- MgSnF6 [P312]: vdW-DF2 volume 13 Å³/atom
- GaAl₂P₃ [P3m1], under uniaxial strain of -0.8% in the [0001] direction: AM05 volume 20 Å³/atom
- stannite-type Cu₂HgSnTe₄: PET-MAD-S 1.6 (machine-learned potential) volume 30 Å³/atom
- YScV₂O₈ [I-4], ε_biax = -0.75% in the (001) plane: MS-PBEl calculated band gap 2.8 eV
- Zr₂Ni₂Sn [Cmmm]: HISS lowest optical phonon at the zone centre (negative if imaginary) 95.45 cm⁻¹
- TiMnRhGe [F-43m]: LDA volume 13 Å³/atom
- Pb2MgSnSe4 [P2/m], +2.25% uniaxial strain along [010], other dimensions held: r²SCAN energy relative to the unstrained cell 3.650 meV/atom, uniaxial stress, positive in tension 1.900 GPa
- CdHgZn4Se2Te4 [P2]: WC calculated band gap 0.0 eV
- BaGeAs₂O₈ [C2/m], ε_biax = -3% in the (001) plane: r²SCAN energy relative to the unstrained cell 16.16 meV/atom, mean in-plane stress, positive in tension -6.397 GPa
- chalcopyrite AgAlS₂ [I-42d], ε_biax = +1.2% in the (110) plane: GGA-PBEsol energy relative to the unstrained cell 2.041 meV/atom, mean in-plane stress, positive in tension 1.336 GPa
- Y₂O [P6₃mc]: r2SCAN+rVV10 volume 20 Å³/atom
- ordered PbSe₀.₈Te₀.₂ [R-3m]: r²SCAN (remark: without LO-TO splitting) highest zone-center phonon frequency 147 cm-1
- TiSiC₂ [R3m]: PBEsol+DMFT largest lasting moment of a d shell in the paramagnet 0.036 μB, largest instantaneous moment of a d shell 1.463 μB
- MgMoPd₆ [P4/mmm]: HSE volume 15 Å³/atom
- Heusler MnFe₂Si, under uniaxial strain of -0.75% in the [001] direction: PET-OMat-S (machine-learned potential) volume 11 Å³/atom; vs measured: unstrained MnFe2Si (Fm-3m): volume = 10.92 Å³/atom (diffraction)
- IrWO₅ [I4mm]: r²SCAN formation energy -1.3 eV/atom